Simulation summary

When Fe2P-type barium diiodide is calculated with PET-OMAD-S (machine-learned potential), the G_VRH is 9.26 GPa, the VRH Young's modulus is 24.59 GPa, the C11 is 35.97 GPa, the C12 is 20.73 GPa, the C13 is 17.71 GPa and the C33 is 30.30 GPa.
When hexagonal Co₃Pd (P6̄m2) is calculated with PET-OMat-S (machine-learned potential), the G_VRH is 81.98 GPa, the VRH Young's modulus is 213.3 GPa, the C11 is 302.2 GPa, the C12 is 135.6 GPa, the C13 is 103.7 GPa and the C33 is 318.6 GPa.
When trigonal GaAlNP (P3m1) is calculated with DFT-PBEsol (remark: doubtful), the G_VRH is 54.87 GPa, the VRH Young's modulus is 141.1 GPa, the C11 is 170.4 GPa, the C12 is 75.20 GPa, the C13 is 60.52 GPa and the C33 is 268.2 GPa.
When tetragonal LaSH (P4/nmm) is calculated with SevenNet-0 (machine-learned potential), the G_VRH is 35.18 GPa, the VRH Young's modulus is 92.29 GPa, the C11 is 139.0 GPa, the C12 is 59.02 GPa, the C13 is 61.37 GPa and the C33 is 101.5 GPa.
When Al2PAs (R3m) is calculated with PET-OMat-S+D3(BJ) (machine-learned potential), the G_VRH is 42.61 GPa, the VRH Young's modulus is 108.8 GPa, the C11 is 146.8 GPa, the C12 is 53.02 GPa, the C13 is 43.87 GPa and the C33 is 155.6 GPa.
When tetragonal Ba₂CrNiO₆ (P4/mmm) is calculated with PET-OMat-S (machine-learned potential) (remark: doubtful: it relaxed to a cell whose proportions differ from the given one's by over 8%), the G_VRH is 69.93 GPa, the VRH Young's modulus is 171.1 GPa, the C11 is 204.6 GPa, the C12 is 61.70 GPa, the C13 is 64.43 GPa and the C33 is 146.3 GPa.
When rhombohedral MgGeN₂ (magnesium germanium nitride) (R3̄m) is calculated with MACE-MPA-0+D3(BJ) (machine-learned potential), the G_VRH is 128.9 GPa, the VRH Young's modulus is 316.9 GPa, the C11 is 417.5 GPa, the C12 is 135.9 GPa, the C13 is 52.78 GPa and the C33 is 440.1 GPa.
When Al3PAsSb (P3m1) is calculated with PET-OMat-S (machine-learned potential), the G_VRH is 34.66 GPa, the VRH Young's modulus is 87.64 GPa, the C11 is 110.7 GPa, the C12 is 36.35 GPa, the C13 is 34.53 GPa and the C33 is 126.8 GPa.
We ran DFT-PBEsol on zinc-blende cadmium monosulfide (F4̄3m) and found that its G_VRH is 17.67 GPa, its VRH Young's modulus is 48.41 GPa, its C11 is 74.77 GPa, its C12 is 55.56 GPa and its C44 is 26.56 GPa. In the lab, CdS (hexagonal, P63mc) shows a shear modulus of 15 GPa (293 K, polycrystal average from single-crystal data) and a Young's modulus of 42 GPa (293 K, polycrystal average from single-crystal data).
We ran MACE-MPA-0 (machine-learned potential) on KTaO3 (Pm-3m) and found that its G_VRH is 112.1 GPa, its VRH Young's modulus is 277.0 GPa, its C11 is 374.6 GPa, its C12 is 74.67 GPa, its C44 is 92.10 GPa and its Poisson's ratio (Voigt–Reuss–Hill average) is 0.236. In experiments on it, the shear modulus is 124 GPa, the Young's modulus is 316 GPa, the C11 is 393.6 GPa, the C12 is 102.7 GPa (cubic perovskite, single crystal, Brillouin scattering), the C44 is 109 GPa (at room temperature) and the Poisson's ratio is 0.27.
When rutile titanium(IV) oxide (P4₂/mnm) is calculated with DFT-PBE, the G_VRH is 109.4 GPa, the VRH Young's modulus is 279.2 GPa, the C11 is 258.2 GPa, the C12 is 168.6 GPa and the C13 is 148.3 GPa. Experimentally, it has a shear modulus of 115 GPa (rutile), a Young's modulus of 277 GPa (rutile), a C11 of 273 GPa (rutile, single crystal, 293 K), a C12 of 173.3 GPa (rutile, single crystal) and a C13 of 147 GPa (rutile, single crystal).
We ran DFT-PBE on pyrophanite (manganese metatitanate) and found that its G_VRH is 59.04 GPa, its VRH Young's modulus is 157.6 GPa, its C11 is 288.4 GPa, its C12 is 145.8 GPa, its C13 is 93.59 GPa and its C33 is 216.9 GPa.
When tetragonal MgSnTe₂ (P4/mmm) is calculated with DFT-PBEsol, the G_VRH is 29.53 GPa, the VRH Young's modulus is 74.13 GPa, the C11 is 89.17 GPa, the C12 is 50.50 GPa, the C13 is 11.93 GPa and the C33 is 126.8 GPa.
We ran PET-MAD-S 1.6+D3(BJ) (machine-learned potential) on hexagonal AlBNSb (P6̄m2) and found that its G_VRH is 41.42 GPa, its VRH Young's modulus is 104.4 GPa, its C11 is 347.6 GPa, its C12 is 147.2 GPa, its C13 is 8.30 GPa and its C33 is 29.91 GPa.
We ran DFT-PBEsol on monoclinic LuScSi₂O₇ (C2) and found that its G_VRH is 68.05 GPa, its VRH Young's modulus is 178.4 GPa, its Poisson's ratio (Voigt–Reuss–Hill average) is 0.311, its longitudinal sound velocity v_l (polycrystalline) is 7.103 km/s and its transverse sound velocity v_t of the polycrystalline aggregate is 3.723 km/s.
We ran DFT-PBEsol on seifertite (silicon(IV) oxide) and found that its G_VRH is 221.9 GPa, its VRH Young's modulus is 537.6 GPa, its Poisson's ratio (Voigt–Reuss–Hill average) is 0.211, its longitudinal sound velocity v_l (polycrystalline) is 11.87 km/s and its transverse sound velocity v_t of the polycrystalline aggregate is 7.179 km/s. In experiments on SiO2 (amorphous), the Poisson's ratio is 0.17 (glass) and the transverse speed of sound is 3765 m/s (293 K, fused quartz). In experiments on SiO2 (amorphous, glass), the shear modulus is 31 GPa. In experiments on SiO2 (amorphous, vitreous silica), the Young's modulus is 72 GPa and the longitudinal speed of sound is 5850 m/s (ultrasonics).